LDA predicts that cubic LiYAuIn [F-43m] (remark: doubtful: the gap is so narrow that the bands may be inverted) has a me* of 0.52 m₀. r2SCAN predicts that A15 Mo3Sn has a lattice parameter a of 5.094 Å, a mass density of 10.22 g/cm3, an average distance from each atom to its closest neighbor of 2.622 Å, a min. Sn–1NN distance of 2.847 Å and a d_max from Sn to its first coordination shell of 2.847 Å. When Mo3Sn (Pm-3n) is measured, a = 5.094 Å. PBEsol gives orthorhombic Pb4MgSe4Te [Imm2] (at the lattice parameters of Hg4MgSe4Te) an electronic DOS in a window of about ±0.2 eV centered on the Fermi energy of 0.134 states/eV per atom. evGW@r2SCAN predicts that NaLa2CsTe4 [P2/m] has a calculated Eg^dir of 2.863 eV. PET-OMat-S (machine-learned potential) predicts that cubic AuCdCuZn [F-43m] has a softest optical mode frequency at q = 0 (negative if unstable) of 93.91 cm-1. HSE06 predicts that monoclinic Ge2BiSbSe5 [Cm] (uniaxially strained by -1% along [100]) has a calculated band gap Eg of 0.31 eV. r2SCAN predicts that trigonal RbRhS2 [P-3m1] has a calculated Eg^dir of 1.526 eV. WC gives Mg6Pd2Zn [P-3m1] a calculated band gap Eg of 0.00 eV. v2-sregTM gives TiCu [P21/m] (on the lattice of TiPt) an electronic DOS in a window of about ±0.2 eV centered on the Fermi energy of 0.838 states/eV per atom, an average band velocity magnitude at EF of 2.848 10⁵ m/s, a spin polarisation of the electronic states near the Fermi level of 20.34 % and a largest local spin magnetic moment μ_spin of 0.607 μ_B. PET-OMat-S (machine-learned potential) gives rhombohedral ordered Mg0.75Zn0.25O [R-3m] (uniaxially strained by -1% along [0001]) an atomic volume of 9.7 Å^3/atom. r2SCAN predicts that monoclinic BeAlSiPN2 [Cc] has an atomic volume of 11.4 Å^3/atom. PBEsol gives AgCu2Al2 [Cm] a softest optical mode frequency at q = 0 (negative if unstable) of 122.8 cm-1, a λe-ph of 0.316 and an electronic mean free path at room temperature of 18.40 nm. LDA predicts that orthorhombic InAl4P3As2 [Imm2] (remark: doubtful) has a me* of 0.33 m₀. MACE-MPA-0 (machine-learned potential) gives CaNiPN [P4/nmm] a B0 of 115 GPa. vdW-DF gives Ta2SiC [R-3m] (on the lattice of Ta2GaC) a calculated band gap Eg of 0.00 eV. r2SCAN gives orthorhombic Co3Ga2Ge [Cmmm] an atomic volume of 11.7 Å^3/atom. HSE06 gives rhombohedral SrIrCuZn [R3m] (uniaxially strained by -1% along [1-100]) a calculated band gap Eg of 0.00 eV. r2SCAN-L gives CoGe2 [Fm-3m] a calculated band gap Eg of 0.00 eV. Experimentally, CoGe2 (phase not stated) has a band gap of 0 eV (metallic, no gap). HSE06 predicts that KCdYF6 [P312] has a calculated Eg^dir of 7.263 eV, a polycrystalline shear modulus in the Voigt-Reuss-Hill approximation of 11.72 GPa, a Hill-averaged Young's modulus of 30.51 GPa, an elastic stiffness constant C11 of 63.81 GPa, an elastic stiffness constant C12 of 36.25 GPa and an elastic stiffness constant C13 of 15.97 GPa. MACE-MPA-0 (machine-learned potential) gives tetragonal Ti2C (dititanium carbide) [P4_2/mnm] an atomic volume of 13.0 Å^3/atom. HSE06 gives RuSbTe [P21/c] (on the lattice of RuAsTe) a calculated band gap Eg of 1.58 eV. In the lab, unstrained RuSbTe (P21/c) shows a band gap of 0.5 eV. r2SCAN gives tetragonal Na6S2Se [I4/mmm] a formation energy per atom of -1.28 eV atom⁻¹. r2SCAN predicts that rhombohedral ZrSiC2 [R3m] has a me* of 0.52 m₀. MN15-L predicts that triclinic W8NbMo [P-1] (remark: doubtful) has an electronic DOS in a window of about ±0.2 eV centered on the Fermi energy of 0.443 states/eV per atom.